Calculated properties

In experiments on CaSnN2 (R-3m), the band gap is 2.3 eV (UV-vis diffuse reflectance). Within DSH, CaSnN2 (I-42d) is found to have a computed energy band gap of 2.71 eV.